## NbRu in P4/mmm, +1.2% uniaxial strain along [110]
GGA-PBEsol results
density of states within about 0.2 eV of the Fermi level: 1.163 states/eV per atom
mean Fermi velocity: 4.615 10⁵ m/s
uniaxial stress, positive in tension: 1.990 GPa

## PbO in Pmn2₁
PBE+D3(BJ) results
volume: 19 Å³ per atom
measured: PbO (P4/nmm): volume = 19.68 Å³/atom (77 K, diffraction)

## ordered Hf₀.₂₅Ti₀.₇₅O₂ in P4̄m2, -1% (100) biaxial strain
GGA-PBEsol results
energy relative to the unstrained cell: 2.646 meV/atom
mean in-plane stress, positive in tension: -3.365 GPa

## TeMoO₆ in P4/mbm, at 5 gigapascals
HSE06@PBE results
calculated band gap: 2.2 eV